Simulation summary

When unstrained Ta2O5 (Amm2) is measured, the band gap is 4.0 eV (powder, diffuse reflectance).
Q: What does PBE0@PBE give for Ta2O5 (Cmmm) (+1.5% uniaxial strain along [010], other dimensions held)?
A: The calculated smallest direct gap is 5.256 eV.

Task: estimate the LDA result for BaMnSb2 (I4/mmm).
Answer: net moment 0.0 μB per atom

Task: estimate the PBEsol result for NaLaTe2 (R-3m, no. 166).
Answer: volume 33 Å³ per atom

Experiment gives Te (P3121) a bulk modulus of 23 GPa (298 K, isothermal).
Task: estimate the PBEsol result for trigonal Te (P3121).
Answer: bulk modulus 37 GPa

Task: estimate the PBE+D3(BJ) result for ScB5N6 (P3m1, no. 156).
Answer: volume 11 Å³ per atom

Q: What does PBE give for BaPbO2 (P4/mmm, no. 123)?
A: The hole mass (harmonic mean over directions) is 0.209 m_e, the shear modulus (Hill average) is 38.51 GPa, the Young's modulus (Hill average) is 99.04 GPa, the elastic constant C11 is 123.7 GPa and the elastic constant C12 is 56.97 GPa.

Task: estimate the revPBE result for GaAlP2 (P-4m2, no. 115) (under biaxial strain of +1% in the (001) plane, other dimensions fixed).
Answer: mean electron mass 0.19 electron masses

Q: What does PBE+D3(BJ) give for In3B5N8 (P3m1, no. 156)?
A: The density is 4.660 g/cm³, the mean distance to the nearest neighbour is 1.808 Å, the lattice constant a is 2.652 Å, the lattice constant c is 29.87 Å and the mean distance from the In site to its first shell of neighbours is 2.283 Å.

Q: What does REBO (force field) give for a sheet of MoS2 (+1% biaxial strain in its plane)?
A: The energy relative to the unstrained cell is 3.555 meV/atom and the mean in-plane stress, positive in tension is 1.930 N/m.

Q: What does PBE give for Nb2CN (P3m1, no. 156) (-2% [1-100] uniaxial strain)?
A: The mean transverse strain is 0.797 %.

Task: estimate the r2SCAN result for Zr3Sn3N8 (R3, no. 146).
Answer: density 5.663 g/cm³, mean distance to the nearest neighbour 2.055 Å, lattice constant a 10.69 Å, lattice constant c 6.600 Å and mean distance from the Sn site to its 4 nearest neighbours 2.062 Å

Measurements on unstrained CsCdCl3 (P63/mmc) find an optical gap of 4.75 eV (optical absorption).
Task: estimate the PW91 result for cubic cesium cadmium chloride (Pm-3m, no. 221) ((001) in-plane biaxial strain of +1%).
Answer: calculated smallest direct gap 2.315 eV

As measured, FePt (P4/mmm) at ambient pressure has a net moment of 1.7 μB/atom.
Task: estimate the PBEsol result for L10 iron platinum (P4/mmm, no. 123) (10 GPa).
Answer: net moment 1.6 μB per atom

Q: What does r2SCAN+rVV10 give for CoNiCuAl3 (Cmcm, no. 63)?
A: The density of states within about 0.4 eV of the Fermi level is 0.469 states/eV per atom.

Q: What does PW91 give for InGaCuO4 (R3m, no. 160) (uniaxial [0001] strain of +2%, laterally clamped)?
A: The density of states within about 0.2 eV of the Fermi level is 0.357 states/eV per atom, the spin polarisation near the Fermi level is -84.66 % and the largest spin moment on one atom is 0.603 μB.

Q: What does CHGNet 0.3.0 (machine-learned potential) give for Ti2IrNiSi2 (Pmn2_1, no. 31)?
A: The volume is 14 Å³ per atom.

Measurements on NbC (Fm-3m) find a volume of 11.16 Å³/atom (diffraction).
Q: What does PBE give for rock-salt NbC (Fm-3m)?
A: The volume is 11 Å³ per atom.

Q: What does HSE06@PBE give for YGa2Al3N6 (P3m1, no. 156)?
A: The calculated smallest direct gap is 3.490 eV.

Task: estimate the PBE result for Cr3Ge (Pm-3m) (-2.25% biaxial strain in the (111) plane, other dimensions held).
Answer: density of states within about 0.2 eV of the Fermi level 1.298 states/eV per atom, mean Fermi velocity 2.444 10⁵ m/s, energy relative to the unstrained cell 19.16 meV/atom and mean in-plane stress, positive in tension -12.21 GPa

Q: What does PET-OMat-S (machine-learned potential) give for Pd4Co2Si3 (Amm2, no. 38)?
A: The shear modulus (Hill average) is 62.16 GPa and the Young's modulus (Hill average) is 167.0 GPa.

Task: estimate the GFN1-xTB (tight binding) result for MoNbSe4 (P-6m2, no. 187) ((0001) in-plane biaxial strain of -1.6%).
Answer: volume 18 Å³ per atom

Task: estimate the PET-MAD-S 1.6 (machine-learned potential) result for PtCu2 (P-3m1, no. 164).
Answer: lowest optical phonon at the zone centre (negative if imaginary) 82.37 cm⁻¹

Q: What does PBE give for TaNbP2 (Pmm2, no. 25) (-0.5% [100] uniaxial strain)?
A: The density of states within about 0.2 eV of the Fermi level is 0.175 states/eV per atom.

Task: estimate the PBE result for M'-yttrium tantalate (2.5 GPa).
Answer: hole mass (harmonic mean over directions) 1.957 m_e